crystal & space group & system & functional & remark & result & experiment \\
\hline
LiHS & Pcca, No. 54 & - & PBE & - & calculated bandgap 3.45 eV & - \\
Fe$_7$Pd & Im$\bar{3}$m, No. 229 & - & LAK & doubtful & cell volume per atom 13.1 A^3/atom & - \\
ZrS$_2$ & - & atomically thin sheet & PBEsol & - & E$_{vac}$ − E$_{CBM}$ 5.35 eV & - \\
GeSi$_3$ & P$\bar{4}$m2, No. 115 & biaxial ε$_∥$ = +1.5%, (100) plane & PBE & - & unit-cell parameter c 5.620 Å; density ρ 2.990 g/cm³; mean nearest-neighbour distance 2.404 Å; shortest Ge–X distance (X in the first shell) 2.431 Å; largest Ge–ligand distance in the first coordination shell 2.448 Å; lattice strain Δd/d$_0$ of the (100) planes -0.639 % & - \\
Ga2PAs & P3m1 & - & PBE & doubtful: it includes the strain energy of another functional's geometry & formation energy -0.34 eV/atom & - \\
galena (PbS) & Fm$\bar{3}$m, No. 225 & - & MS2 & - & cell volume per atom 26.2 A^3/atom & volume 25.91 Å³/atom (150 K, diffraction) \\
Ag$_2$Mn$_2$TeO$_6$ & C2/m, No. 12 & - & r2SCAN & - & largest local magnetic moment (spin contribution) 4.520 Bohr magnetons & - \\
Sn$_3$Ge$_5$ & P$\bar{4}$3m, No. 215 & - & PBEsol & doubtful & density of states within about 0.2 eV of the Fermi energy 0.053 states/eV per atom & - \\
CoNi$_2$GeSi$_2$ & Pm, No. 6 & - & PET-OMat-S (machine-learned potential) & without LO-TO splitting & highest Γ-point phonon frequency 395 cm^-1 & - \\
CdSn$_2$GeO$_4$ & Cm, No. 8 & at 1.5 GPa & optB88-vdW & doubtful & harmonic mean of the directional hole effective masses 1.648 m_e & - \\
Hf$_3$Zr$_2$S$_3$Se$_7$ & P3m1, No. 156 & biaxial ε$_∥$ = -1.5%, (0001) plane & r2SCAN+D3(BJ) & - & lattice strain Δd/d$_0$ of the (0001) planes 0.627 % & - \\
sulvanite-type Cu$_3$NbS$_4$ & - & - & MACE-MPA-0+D3(BJ) (machine-learned potential) & - & formation energy -0.59 eV/atom & - \\
LaYAl$_2$O$_6$ & P4/mmm, No. 123 & +0.75% shear, axes [110] and [001] & PBEsol & - & calculated smallest valence-to-conduction band gap at the same k-point 3.163 eV & - \\
Bh CoPt & P$\bar{6}$m2, No. 187 & at 6 GPa & vdW-DF-C09 & - & net spin moment 1.09 μB per atom & CoPt (L1_0, P4/mmm) at ambient pressure: saturation moment per atom 0.95 μB (sample only partially ordered, neutron diffraction) \\
BaSrZrPbO$_6$ & Pmmm, No. 47 & - & PBE & doubtful & harmonic mean of the directional hole effective masses 1.165 m_e & - \\
Ba$_2$SnTiO$_6$ & P4/mmm, No. 123 & -3% biaxial strain in (001), no Poisson relaxation & PET-MAD-S 1.6 (machine-learned potential) & - & strain energy per atom 32.51 meV atom⁻¹; avg. in-plane stress (+ = tension) -14.01 GPa & - \\
Mo$_4$SSe$_7$ & Cm, No. 8 & biaxial ε$_∥$ = +2.4%, (100) plane & PET-MAD-S 1.6+D3(BJ) (machine-learned potential) & - & cell volume per atom 21.2 A^3/atom & - \\
AgCu2Al & F-43m & at 1.5 GPa & PBE & - & density of states within about 0.2 eV of the Fermi energy 0.270 states/eV per atom; ⟨v$_F$⟩ 12.37 10⁵ m/s & - \\
KTlI2 & P-3m1 & - & r2SCAN & - & CBM effective mass 0.39 m_e & - \\
ScInAlN$_3$ & P3m1, No. 156 & biaxial ε$_∥$ = -0.5%, (0001) plane & GW (G₀W₀@PBE) & - & calculated bandgap 2.82 eV & - \\
MnSbS$_2$Br & C2/m, No. 12 & FM spin arrangement & WC+U & - & net spin moment 1.00 μB per atom & - \\
CoPtCu & P3m1, No. 156 & biaxial ε$_∥$ = +0.8%, (0001) plane & PBEsol & - & cell volume per atom 12.8 A^3/atom & - \\
Al & Fm$\bar{3}$m, No. 225 & - & PBE & - & compression modulus 79 GPa & bulk modulus 70 GPa \\
Sr2AlSbO6 & Fm-3m & - & PET-OMat-S (machine-learned potential) & - & cell volume per atom 12.1 A^3/atom & - \\